Simulation summary

HfWCN in R3m, no. 160, at 5 GPa by r²SCAN => density of states within about 0.2 eV of the Fermi level 0.293 states/eV per atom, mean Fermi velocity 6.651 10⁵ m/s
Sr₂TiSnO₆ in P4/mmm, no. 123 by PBE => elastic constant C33 296.0 GPa, elastic constant C44 91.61 GPa
ordered Si₀.₅Ge₀.₃Sn₀.₂ in R3m, no. 160, +2.4% axial strain in the [0001] direction by r²SCAN => volume 24.0 Å³/atom
RuCoAl in Cmcm, no. 63, (001) plane strained biaxially by +1% by SevenNet-0 (machine-learned potential) => volume 12.8 Å³/atom
ordered Ta₀.₅Nb₀.₅C in P-6m2, no. 187, (0001) plane strained biaxially by +1.6% by PBEsol (remark: without LO-TO splitting) => top optical phonon 706 cm-1
CuGaCl₂Br₂ in Cm, no. 8 by LDA (remark: doubtful) => mean electron mass 0.40 m_e
ordered MoSe₁.₅Te₀.₅ in P3m1, no. 156, -1.5% axial strain in the [11-20] direction by HSE06@PBE => theoretical band gap 1.01 eV; vs expt.: MoSe1.5Te0.5 (alloy, P63/mmc): optical gap = 1.42 eV (1 layer, photoluminescence peak)
Ge₆SSe₅ in C2/m, no. 12 by PBE => energy of formation -0.21 eV/atom
Au₂InScF₆ in Fm-3m, no. 225 by vdW-DF-C09 (remark: doubtful: it includes the strain energy of another functional's geometry) => energy of formation -2.14 eV/atom
B2 NaI by r²SCAN => volume 33.0 Å³/atom; vs expt.: NaI (Fm-3m): volume = 33.90 Å³/atom (diffraction)
Hf₃TaC₄ in Pm-3m, no. 221 by MACE-MPA-0 (machine-learned potential) => shear modulus (Hill average) 223.3 GPa, Young's modulus (Hill average) 540.0 GPa, elastic constant C11 634.4 GPa, elastic constant C12 147.0 GPa, elastic constant C44 210.6 GPa, Poisson's ratio (Hill average) 0.209
BaSrBi in Imm2, no. 44, (100) biaxial strain, ε∥ = -3.6%, ε⊥ = 0 by AM05 => energy relative to the unstrained cell 27.11 meV/atom, mean in-plane stress, positive in tension -3.155 GPa
AlN by r2SCAN+D3(BJ) => volume 10.3 Å³/atom; vs expt.: volume = 10.43 Å³/atom (diffraction)
ScZnAlO₄ in R3m, no. 160 by PET-MAD-S 1.6 (machine-learned potential) (remark: without LO-TO splitting) => top optical phonon 793 cm-1
LaPrZn₆Si₄ in P6/mmm, no. 191, (0001) plane strained biaxially by +1.2% by PET-OMat-S (machine-learned potential) => energy relative to the unstrained cell 2.173 meV/atom, mean in-plane stress, positive in tension 1.562 GPa
HfSSe in P-3m1, no. 164, ordered, space group P-3m1, 38% unlike pairs by r²SCAN (remark: doubtful: it includes the strain energy of another functional's geometry) => energy of formation -1.68 eV/atom
AlBNAs in R3m by PET-OMAD-S (machine-learned potential) => shear modulus (Hill average) 87.79 GPa, Young's modulus (Hill average) 219.6 GPa, elastic constant C11 295.3 GPa, elastic constant C12 80.60 GPa, elastic constant C13 67.01 GPa, elastic constant C33 301.8 GPa
cubic SrZrO3 in Pm-3m by PBE => bulk modulus 153 GPa; vs expt.: SrZrO3 (Pnma): bulk modulus = 157 GPa (powder, quoted from McKnight et al. and Knight and Bull)
AlB₅N₆ in Amm2, no. 38, at 4.5 GPa by LAK => mean electron mass 0.53 m_e
SiGe in Cc, -2% biaxial strain in the (010) plane by CHGNet 0.3.0 (machine-learned potential) => energy relative to the unstrained cell 3.306 meV/atom, mean in-plane stress, positive in tension -1.231 GPa
ordered In₀.₂₅Ga₀.₇₅Sb in P-43m, no. 215, (111) plane strained biaxially by -0.75% by PBE => energy relative to the unstrained cell 1.243 meV/atom, mean in-plane stress, positive in tension -0.726 GPa
MnFePt6 in P4/mmm, +1.5% uniaxial strain along [110] by PET-OMat-S (machine-learned potential) => volume 15.1 Å³/atom
BaAlGe in P-6m2, no. 187 by r²SCAN => lowest optical phonon at the zone centre (negative if imaginary) 51.49 cm⁻¹
alabandite (MnS), (001) plane strained biaxially by -1.2% by rev-vdW-DF2 (remark: not the ground state) => net moment 2.11 μB/atom
InScZnO₄ in R3m, no. 160, under uniaxial strain of +3% in the [1-100] direction, other dimensions fixed by MACE-MPA-0+D3(BJ) (machine-learned potential) => energy relative to the unstrained cell 7.827 meV/atom, uniaxial stress, positive in tension 6.357 GPa
Pd₃Cu₃Sn₂ in R-3m, no. 166 by PBEsol => density of states within about 0.2 eV of the Fermi level 0.351 states/eV per atom
PtPd₂NiSi₂ in P3m1, no. 156 by PBE => density of states within about 0.2 eV of the Fermi level 0.352 states/eV per atom
ScGe₂SbTe₅ in P3m1, no. 156 by r2SCAN+rVV10 => hole mass (harmonic mean over directions) 0.085 m_e
SrPbTi2O6 in P4/mmm, +1.2% biaxial strain in the (001) plane by PET-OMAD-S (machine-learned potential) => volume 12.1 Å³/atom
21R-SiC in R3m, no. 160, (0001) plane strained biaxially by -2% by PBEsol => lattice constant a 3.019 Å, lattice constant c 53.13 Å, density 3.334 g/cm³, mean distance to the nearest neighbour 1.859 Å, shortest distance from Si to its first shell of neighbours 1.858 Å, longest distance from Si to its first shell of neighbours 1.888 Å; vs expt.: unstrained SiC (21R, R3m): a = 3.08, c = 52.89 Å; unstrained SiC (phase not stated): density = 3211 kg/m³
PbGeBr₂I₂ in R-3m, no. 166 by rev-vdW-DF2 => volume 35.6 Å³/atom
Al₃PAs₂ in P3m1, no. 156 by HSE06@PBE => theoretical band gap 2.06 eV